According to HSE03, a (11-20)-oriented surface of ordered GaP0.25As0.75 (R3m) (10.1 Å thin film) has a VBM depth below vacuum of 5.34 eV. According to PBE+D3(BJ), a two-dimensional crystal of MoReS2Se2 (Cm) (N = 2 layers) has a cleavage energy of 0.60 J/m². At the DFT-LDA level, 4H-SnS2 (P63mc) shows a calculated band-gap energy of 1.00 eV. In the lab, it shows a band gap of 2.22 eV (4-layer polytype, optical absorption). According to DFT (PBEsol), Al replacing Ge in rutile germania (P4_2/mnm) (1 of 8 replaced) (remark: doubtful: it includes the strain energy of another functional's geometry) has a substitutional energy of -2.29 eV. At the PET-OMat-S+D3(BJ) (machine-learned potential) level, ordered In0.2Ga0.4Al0.4Sb (R3m) shows a ΔHf of -0.05 eV atom⁻¹. According to r2SCAN meta-GGA, a two-dimensional crystal of ordered MoSe0.25S1.25Te0.5 has a mixing energy relative to isostructural Mo2S3Te and Mo2Se3Te sheets of 2.917 meV atom⁻¹. At the DFT (PBE) level, the (010) surface of FeB-type TiSi (Pnma) (7.3 Å film) shows an E_vac − EF of 3.94 eV. According to DFT (PBE), Cu3TaS2Te2 (Cmm2) has a hole effective mass (harmonic mean over directions) of 0.470 m_e.